First-principles data

1. CsLiWO4 (I-4, No. 82): r2SCAN0 calculated minimum direct band gap 7.33 eV, calculated fundamental gap including spin–orbit effects 7.32 eV, density 4.52 g/cm³, energy above the convex hull of competing phases -29 meV atom⁻¹
2. Cs4V3F10 (C2/m): the learned potential PET-OMATPES, at its own relaxed structure and not DFT's MLIP equilibrium volume V0 18.92 Å³ per atom, E_form (relaxed and evaluated with an ML potential) -3.039 eV atom⁻¹, MLIP E_hull (MLIP-relaxed structure) 9 meV atom⁻¹
3. Na2Pt(OH)6 (P-3, No. 147): r2SCAN+rVV10 V/N 9 Å³ per atom; vs measured: volume = 9.33 Å³/atom (diffraction)
4. Fe2NiPd (P4/mmm): r2SCAN V/N 12 Å³ per atom
5. B2O3 (Cmcm, No. 63): r2SCAN+rVV10 bulk modulus K 60 GPa; vs measured: B2O3 (amorphous, glass): bulk modulus = 14.2 GPa (ultrasonic)
6. T2-MgAl2C2: r2SCAN density 2.98 g/cm³, energy above the convex hull of competing phases -35 meV atom⁻¹, cohesive energy 5.01 eV atom⁻¹
7. Cs4Th3O8 (R-3m, No. 166): PBE net magnetization 0.0 μ_B/atom
8. YMn3CoB (P6/mmm, No. 191), transition: Curie: r2SCAN linear response, Monte Carlo linear-response Curie temperature TC 800 K
9. Mn2CrRuO6 (R3, No. 146): r2SCAN+U formation enthalpy -1.8 eV atom⁻¹
10. RbEuBr3 (Pnma, No. 62): r2SCAN+rVV10 (remark: the magnetic order is undecided) net magnetization 1.4 μ_B/atom
11. KMg(CO3)(HCO3)·H2O (P21, No. 4): PBE0 calculated minimum direct band gap 7.59 eV, density 2.05 g/cm³, energy above the convex hull of competing phases 24 meV atom⁻¹
12. Li2SiS3 (Cmc21, No. 36), ion: Li, by: vacancy, directions: 1: r2SCAN (on a learned potential's structures, which DFT didn't relax again where its forces were small, with any size correction from that potential's own relaxations) lithium vacancy migration energy 0.22 eV
13. YCo4Ge2 (P42/mnm, No. 136): r2SCAN V/N 14 Å³ per atom
14. Na2GeB3 (R-3m): r2SCAN net magnetization 0.0 μ_B/atom
15. InOI (Pmmn, No. 59): rev-vdW-DF2 V/N 25 Å³ per atom
16. HfIrBe (Pnma, No. 62): r2SCAN density 14.52 g/cm³, energy above the convex hull of competing phases 58 meV atom⁻¹, cohesive energy 6.59 eV atom⁻¹, electronic density of states at the Fermi level N(EF) 0.51 per eV per atom